Simulation summary

Formula, Space group, Case, Functional, Result, observed
ilmenite-type magnesium metastannate, "R-3, No. 148", "(0001) facet, thickness t = 14.1 Å", PBEsol, surface energy 0.98 J m-2, -
NbWTe4, -, 2D form, r2SCAN, a-axis lattice constant 3.625 Å; b-axis lattice constant 6.273 Å; out-of-plane distance between the outermost atoms 3.776 Å, -
monoclinic TaAlN2O, "Cc, No. 9", "(010) facet, thickness t = 12.2 Å", PBE, E_vac − E_CBM 3.75 eV, -
rhombohedral GaInS3, "R3c, No. 161", "(11-20) facet, thickness t = 12.9 Å", PW91, calculated Eg (direct) 1.343 eV, bulk GaInS3 (P61): band gap 2.73 eV (imaging spectroscopic ellipsometry)